Simulation summary

Q: What does GGA-PBEsol give for Dy2SbO2 in I4/mmm?
A: The calculated density is 8.378 g/cm³, the avg. NN distance r_NN is 2.456 Å, the unit-cell edge length a is 3.811 Å, the lattice parameter c is 13.07 Å and the average distance from the Dy site to its 4 nearest neighbors is 2.207 Å.

Task: estimate the HSE result for Ca4SbS2Cl in I4/mmm.
Answer: calculated density 3.020 g/cm³, avg. NN distance r_NN 2.968 Å, unit-cell edge length a 5.937 Å, lattice parameter c 11.91 Å and average distance from the Sb site to its 6 nearest neighbors 2.973 Å

Task: estimate the GGA-PBEsol result for Na1 O2 Ta1 in R3m.
Answer: calculated density 8.964 g/cm³, avg. NN distance r_NN 2.184 Å, unit-cell edge length a 2.931 Å, lattice parameter c 17.63 Å and average distance from the Na site to its 6 nearest neighbors 2.344 Å

Q: What does r²SCAN give for Al3 Ru4 Ta1 in Cmmm?
A: The calculated density is 9.939 g/cm³, the avg. NN distance r_NN is 2.603 Å, the unit-cell edge length a is 6.050 Å, the b is 12.17 Å, the lattice parameter c is 6.049 Å and the average distance from the Ta site to its 8 nearest neighbors is 2.651 Å.

Q: What does GGA-PBEsol give for NdAgSeTe in R-3m?
A: The calculated density is 7.050 g/cm³, the avg. NN distance r_NN is 2.835 Å, the unit-cell edge length a is 4.652 Å, the lattice parameter c is 34.59 Å and the average distance from the Nd site to its 7 nearest neighbors is 3.065 Å.

Task: estimate the r²SCAN result for Al3 As8 Ga5 in R3m.
Answer: calculated density 4.681 g/cm³, avg. NN distance r_NN 2.455 Å, unit-cell edge length a 4.012 Å, lattice parameter c 78.57 Å and average distance from the As site to its 4 nearest neighbors 2.456 Å

Q: What does r²SCAN give for LiVPO5 in Aem2?
A: The calculated density is 3.238 g/cm³, the avg. NN distance r_NN is 1.616 Å, the unit-cell edge length a is 4.387 Å, the b is 8.776 Å, the lattice parameter c is 8.997 Å and the closest interatomic contact involving vanadium is 1.617 Å.

Task: estimate the GGA-PBEsol result for H6 Li1 Rb2 Sc1 in Fm-3m.
Answer: calculated density 2.598 g/cm³, avg. NN distance r_NN 2.217 Å, unit-cell edge length a 8.364 Å and average distance from the Sc site to its 4 nearest neighbors 2.011 Å

Task: estimate the r²SCAN+D3(BJ) result for C5H5ClISb in P21/m.
Answer: calculated density 2.572 g/cm³, avg. NN distance r_NN 1.316 Å, unit-cell edge length a 7.554 Å, b 6.589 Å, lattice parameter c 9.089 Å and conventional unit-cell parameter β 94.69 °

Q: What does r²SCAN give for Ge3 P1 Ta4 in R-3m?
A: The calculated density is 11.59 g/cm³, the avg. NN distance r_NN is 2.545 Å, the unit-cell edge length a is 3.651 Å, the lattice parameter c is 36.20 Å and the average distance from the Ge site to its 6 nearest neighbors is 2.642 Å.

Task: estimate the GGA-PBEsol result for Cs1 K1 Na1 Sb1 in P-3m1.
Answer: calculated density 3.264 g/cm³, avg. NN distance r_NN 3.492 Å, unit-cell edge length a 5.653 Å, lattice parameter c 11.64 Å and average distance from the Sb site to its 3 nearest neighbors 3.266 Å

Q: What does r²SCAN give for Mn1 Ru5 Si4 in P4/mmm (remark: not the ground state)?
A: The calculated density is 8.851 g/cm³, the avg. NN distance r_NN is 2.497 Å, the unit-cell edge length a is 2.922 Å, the lattice parameter c is 14.78 Å and the average distance from the Mn site to its 14 nearest neighbors is 2.768 Å.

Q: What does HSE give for Na1 O2 Yb1 in R-3m?
A: The calculated density is 7.236 g/cm³, the avg. NN distance r_NN is 2.296 Å, the unit-cell edge length a is 3.316 Å, the lattice parameter c is 16.48 Å and the average distance from the Na site to its 6 nearest neighbors is 2.499 Å.
As measured, Na1 O2 Yb1 (R-3m) has a = 3.351, c = 16.523 Å (single crystal, 296 K, single-crystal X-ray diffraction).

Q: What does r²SCAN give for Pb1 Sr4 Te5 in I4/mmm?
A: The calculated density is 5.328 g/cm³, the avg. NN distance r_NN is 3.323 Å, the unit-cell edge length a is 4.720 Å, the lattice parameter c is 33.45 Å and the average distance from the Te site to its 6 nearest neighbors is 3.340 Å.

Q: What does r²SCAN give for Ir2 Nb1 O8 V1 in Cmm2?
A: The calculated density is 8.409 g/cm³, the avg. NN distance r_NN is 1.928 Å, the unit-cell edge length a is 6.607 Å, the b is 6.686 Å, the lattice parameter c is 5.868 Å and the average distance from the Ir site to its 6 nearest neighbors is 2.027 Å.

Task: estimate the GGA-PBEsol result for Eu2 H3 I1 in P-3m1.
Answer: calculated density 7.005 g/cm³, avg. NN distance r_NN 2.535 Å, unit-cell edge length a 4.032 Å, lattice parameter c 7.306 Å and average distance from the I site to its 14 nearest neighbors 3.440 Å